YNi2Al3 [P6/mmm], on the lattice of YPd2Al3 by DFT (PBEsol) (remark: without LO-TO splitting) → maximum zone-center phonon frequency (no LO-TO splitting) 439 cm^-1
In$_{2}$Ba$_{3}$O$_{6}$ [I4/mmm, No. 139], ε$_{biax}$ = -1% in the (110) plane by DFT (PBEsol) → average volume per atom 16.8 Å³/atom [experiment: unstrained In2Ba3O6 (I4/mmm): volume = 17.33 Å³/atom (diffraction)]
InV$_{5}$ [Cmmm, No. 65] by r2SCAN meta-GGA → average volume per atom 14.5 Å³/atom
ordered W$_{0.5}$Mo$_{0.5}$Al [Pm, No. 6] by DFT (PBEsol) (remark: doubtful) → mean carrier speed at the Fermi energy 4.898 10⁵ m/s
RuPtGa2 [P4/mmm] by PET-OMat-S (machine-learned potential) → elastic constant C$_{44}$ 65.62 GPa, ν$_{VRH}$ 0.332, speed of sound (longitudinal, polycrystalline) 4.672 km/s, polycrystalline transverse sound velocity 2.344 km/s, elastic Debye temperature θ$_{D}$ 321.5 K
Ag$_{2}$Au$_{2}$Ca [I4/mmm, No. 139] by DFT (PBEsol) → ρλ product along [001] 8.084 10⁻¹⁶ Ω m²
PtSrP [P-6m2, No. 187] by PET-OMAD-S (machine-learned potential) → wavenumber of the lowest-lying optical phonon at the Brillouin zone centre (negative if imaginary) 106.2 cm^-1
Cu$_{4}$Ti$_{3}$ [I4/mmm, No. 139], ε$_{biax}$ = -1% in the (001) plane by EAM (force field) (remark: doubtful: it relaxed to a cell whose proportions differ from the given one's by over 8%) → strain energy E$_{s}$ 0.627 meV per atom, average in-plane stress (σ$_{xx}$ + σ$_{yy}$)/2 (tensile > 0) -0.694 GPa
SnZr$_{3}$O$_{8}$ [Immm, No. 71] by rigid-ion Morse (force field) → mixing enthalpy with respect to P42/mnm SnO$_{2}$ and P42/mnm ZrO$_{2}$ 2.310 meV per atom
HfRuNiSi2 [I-4m2] by HISS → mean density of states in a window of roughly ±0.2 eV centred on E$_{F}$ 0.297 states/eV per atom
ScAgIn [Amm2] by DFT (PBEsol) → mean density of states in a window of roughly ±0.4 eV centred on E$_{F}$ 0.705 states/eV per atom, VRH shear modulus G 41.05 GPa, Hill-averaged Young's modulus 106.1 GPa, highest Γ-point phonon frequency of the simulation cell 226.9 cm^-1, ν$_{VRH}$ 0.292, speed of sound (longitudinal, polycrystalline) 4.364 km/s
AlB$_{2}$P$_{2}$As [I-4m2, No. 119], ε$_{biax}$ = -1% in the (001) plane by r2SCAN-L → average volume per atom 14.9 Å³/atom
GaAlN2 [P4/nmm], at 8 GPa by DFT (PBEsol) (remark: without LO-TO splitting) → maximum zone-center phonon frequency (no LO-TO splitting) 739 cm^-1
In$_{2}$Ba [Imma, No. 74], ε$_{biax}$ = -1.5% in the (001) plane by r2SCAN meta-GGA → average volume per atom 32.1 Å³/atom
ordered MgSe$_{0.5}$S$_{0.5}$ [P4/nmm, No. 129], superlattice with a 4 + 4 repeat by MS-PBEl → average volume per atom 19.4 Å³/atom
F [Fmmm], at 3 GPa by r2SCAN+D3(BJ) → wavenumber of the lowest-lying optical phonon at the Brillouin zone centre (negative if imaginary) -86.19 cm^-1
AlNb$_{2}$C [R-3m, No. 166] by r2SCAN meta-GGA → wavenumber of the lowest-lying optical phonon at the Brillouin zone centre (negative if imaginary) 159.9 cm^-1
WMo8 [I4/mmm] by EAM (force field) → elastic constant C$_{44}$ 117.6 GPa, ν$_{VRH}$ 0.300, speed of sound (longitudinal, polycrystalline) 6.296 km/s, polycrystalline transverse sound velocity 3.367 km/s, elastic Debye temperature θ$_{D}$ 447.3 K
MoWS$_{3}$Se [P3m1, No. 156], [0001] axis strained uniaxially by +2.4% by DFT-LDA → strain energy E$_{s}$ 1.082 meV per atom, applied uniaxial stress (σ > 0 for tension) 1.030 GPa
D019 Co$_{3}$W, ε$_{biax}$ = -1% in the (0001) plane by r2SCAN+rVV10 → average volume per atom 11.1 Å³/atom [experiment: unstrained Co3W (P63/mmc): volume = 11.69 Å³/atom (diffraction)]
VRbCl$_{6}$ [F-43m, No. 216], same cell size and shape as KVCl$_{6}$ by DFT (PBEsol) → theoretical bandgap energy 0.71 eV
NiRuCoSc$_{3}$ [I4/mmm, No. 139] by HSE06 hybrid DFT → bulk modulus K 133 GPa
YZn4Ag [F-43m] by vdW-DF3-opt1 → formation energy per atom -0.22 eV/atom
AuLa$_{3}$S$_{6}$ [P-1, No. 2], -3.6% biaxial strain in (001), no Poisson relaxation by PET-OMat-S (machine-learned potential) (remark: without LO-TO splitting) → maximum zone-center phonon frequency (no LO-TO splitting) 363 cm^-1
HgZnSeS [Cc], -2.4% uniaxial strain along [010] by HSE06 hybrid DFT (remark: without LO-TO splitting) → maximum zone-center phonon frequency (no LO-TO splitting) 302 cm^-1
GaCdAsS [R3m, No. 160] by evGW0@r2SCAN → theoretical bandgap energy 1.65 eV
AcCsF$_{4}$ [P4/mmm, No. 123], [001] axis strained uniaxially by +3% by HSEsol → theoretical bandgap energy 7.80 eV
titanium aluminum niobium oxide (TiAlNb2O8) [C222] by r2SCAN meta-GGA → mean density of states in a window of roughly ±0.4 eV centred on E$_{F}$ 0.510 states/eV per atom, highest Γ-point phonon frequency of the simulation cell 792.1 cm^-1, mixing enthalpy with respect to I-4m2 TiNbO$_{4}$ and I-4m2 AlNbO$_{4}$ -8.202 meV per atom
Ag$_{2}$Pd$_{4}$La [I4/mmm, No. 139] by HSE06 hybrid DFT → theoretical bandgap energy 0.00 eV
Cu$_{2}$ZnY$_{3}$ [P4/mmm, No. 123] by r2SCAN+D3(BJ)+SOC → average volume per atom 20.9 Å³/atom
AlGaCu$_{2}$SeS$_{3}$ [P1, No. 1] by HISS → theoretical bandgap energy 3.08 eV
NiTi$_{2}$ [I4/mmm, No. 139], +2.4% biaxial strain in (001), no Poisson relaxation by HISS (remark: without LO-TO splitting) → maximum zone-center phonon frequency (no LO-TO splitting) 319 cm^-1